Calculated properties

r2SCAN+rVV10 run on NaPr3Te4 [Pm-3m] finished: ρ_calc = 6.12 g cm⁻³, decomposition energy (negative if stable) = -1 meV per atom, electronic DOS g(E_F) = 0.27 per eV per atom
r2SCAN meta-GGA run on Ti3TaC2 [R-3m] finished: ρ_calc = 7.22 g cm⁻³, decomposition energy (negative if stable) = 62 meV per atom, E_coh per atom = 6.90 eV/atom, electronic DOS g(E_F) = 0.73 per eV per atom
r2SCAN meta-GGA run on HfNi4P2 [P42/mnm] finished: mean atomic volume = 11.9 Å³/atom
r2SCAN meta-GGA run on Mn2FeReO6 [P21/c] finished: largest site-resolved magnetic moment = 4.07 Bohr magnetons, μ_0M_s = 0.34 T, magnitude of the spin polarisation of the Fermi-level density of states = 100 %, energy change from FM to the most stable non-FM ordering = -24 meV per magnetic atom; vs lab value: ordered moment 4.86 μB (for Fe, 1.5 K, neutron powder diffraction), saturation moment per atom 0.5 μB (magnetisation)
derived from HSE06, and from the study of self-trapping (r2SCAN, with the carrier's self-interaction removed), with any spin-orbit correction run on double perovskite calcium magnesium tungstate finished: computed electron polaron level relative to the valence band maximum, with any spin-orbit correction to E_g = 3.39 eV
r2SCAN meta-GGA run on gadolinium orthochromite (GdCrO3) [Pnma], (301) surface plane (remark: may be polar) finished: surface formation energy = 1.80 J m-2
r2SCAN meta-GGA run on PdSnF6 [R-3] finished: mean atomic volume = 14.1 Å³/atom
r2SCAN+D4 run on gallium sesquiselenide (Ga2Se3) [R-3m] finished: bulk modulus B_0 = 39 GPa; vs lab value: Ga2Se3 (Cc): bulk modulus 51 GPa (powder, high-pressure X-ray diffraction)
HSE06 hybrid DFT run on K2Pb3(CO3)3F2 [P63/mmc] finished: computed smallest direct gap = 5.02 eV
r2SCAN, of the electrons alone, at long wavelengths run on Ga4TiO8 [C2/m] finished: optical birefringence = 0.154, index of refraction = 2.026
r2SCAN meta-GGA run on Sr3Ga2O6 [I4/mmm] finished: hole polaron level above the VBM = 0.86 eV, E_ST(h⁺) = 0.255 eV
r2SCAN meta-GGA run on PmIrSi2 [Cmcm], (100) surface finished: surface formation energy = 1.64 J m-2
r2SCANh run on Zn8Ga15WO32 [R-3m] finished: enthalpy of formation = -1.99 eV/atom
r2SCAN meta-GGA run on FeCo4Ni4 [I4/mmm] finished: enthalpy of formation = -0.02 eV/atom
r2SCAN meta-GGA run on Ca3MoO6 [P21/c] finished: ρ_calc = 4.06 g cm⁻³, decomposition energy (negative if stable) = 8 meV per atom, E_coh per atom = 5.83 eV/atom
r2SCAN meta-GGA run on La2IrCu3(121) surface [Pmmn] finished: surface formation energy = 0.96 J m-2